Calculated properties

MnFe3Co, (010) slab, ~8 Å thick, indexed on the ordered crystal's axes by PBEsol+DMFT => calculated band gap 0.00 eV
RhPd3As8 (R-3), (0001) surface, 6.9 Å film by HSE => calculated band gap 0.00 eV
Pt8Ge (I4/mmm), (001) surface, 7.9 Å film by GGA-PBEsol => calculated band gap 0.00 eV
ZrCo2Al (No. 225), (110) facet, film 10.6 angstroms in thickness by HSE => calculated band gap 0.00 eV
Cd2HgSe2Te (No. 44), (100) facet, film 11.0 angstroms in thickness by mBEEF => calculated band gap 1.03 eV
SrTl2O2 (No. 166), nanosheet, 3 layers thick by LDA (VWN) => calculated band gap 1.75 eV
ordered W0.8Mo0.2 (No. 87), (100) facet, film 10.6 angstroms in thickness by PBEsol+DMFT => calculated band gap 0.00 eV
TaNbVO6 (No. 8) by Hartree-Fock => calculated band gap 12.04 eV
ordered GaAs0.5Sb0.5 (No. 122), (110) facet, film 6.3 angstroms in thickness by GW (G0W0 from r2SCAN) => calculated band gap 1.04 eV [lab value: bulk GaAs0.5Sb0.5 (alloy, F-43m): band gap = 0.81 eV]
wolframite-type GaTaO4 (P2/c), (010) surface, 5.6 Å film by HISS+SOC (remark: doubtful: the cells may differ in a second way, such as a distortion that only some of them made, so their differences needn't come from the stated change) => calculated band gap 6.25 eV [lab value: bulk GaTaO4 (P2/c): band gap = 4.61 eV (powder, diffuse reflectance)]
AsP (No. 10), nanosheet, 2 layers thick by rVV10 => calculated band gap 0.90 eV [lab value: bulk AsP (alloy, Cmce): band gap = 0.23 eV (FTIR absorption)]
W4Mn (No. 87) by HISS => calculated band gap 0.00 eV
SrRuIrGa2 (I-4m2) by HSE03 => calculated band gap 0.00 eV
Mn2Pd3 (No. 139), (101) facet, film 9.0 angstroms in thickness by BLYP (remark: not the ground state) => calculated band gap 0.00 eV
Nb4Co4Si3Ge (No. 215) by HSE => calculated band gap 1.64 eV
Cu2HgSiS2Se2 (Fmm2), (110) surface, 13.9 Å film by HSE => calculated band gap 0.78 eV
Ag5Cu4 (No. 157), (10-10) facet, film 4.1 angstroms in thickness by HSE => calculated band gap 0.00 eV
Pb4SSeTe2 (No. 12), (010) facet, film 4.4 angstroms in thickness by HSE => calculated band gap 2.00 eV
NbRu3Ni2Al4 (No. 38) by HISS => calculated band gap 0.00 eV
Cs2NaLiGe2F12 (No. 5) by AM05 => calculated band gap 6.22 eV
KCdAs (No. 129) by HSE => calculated band gap 0.82 eV
MgCuAgI4 (No. 82) by HSE => calculated band gap 3.29 eV
V5Al3 (I-4m2), (100) surface, 9.2 Å film by HSE => calculated band gap 0.00 eV
Th2Pd2In (No. 127), (100) facet, film 15.6 angstroms in thickness by r2SCAN+D3(BJ)-ATM+SOC => calculated band gap 0.00 eV
Rh5Cu (C2/m), (010) surface, 5.6 Å film by GGA-PBEsol => calculated band gap 0.00 eV
Nb2Ni3Si (P63/mmc), (10-10) surface, 4.2 Å film by DFT-LDA => calculated band gap 0.00 eV
ordered Mg0.2Zn0.8Sc (No. 123) by HSE => calculated band gap 0.00 eV
Mg8S6TeSe (No. 121) by r2SCAN50 => calculated band gap 5.49 eV
BaSrBi2NiTe2O12 (R3) by N12-SX => calculated band gap 4.47 eV
RhTaO4 (P2/c), (001) surface, 10.2 Å film by r2SCAN+rVV10 => calculated band gap 0.54 eV
MgLa3Al2 (No. 123), (110) facet, film 5.3 angstroms in thickness by WC => calculated band gap 0.00 eV
MgZrN2 (I41/amd) by HISS => calculated band gap 2.17 eV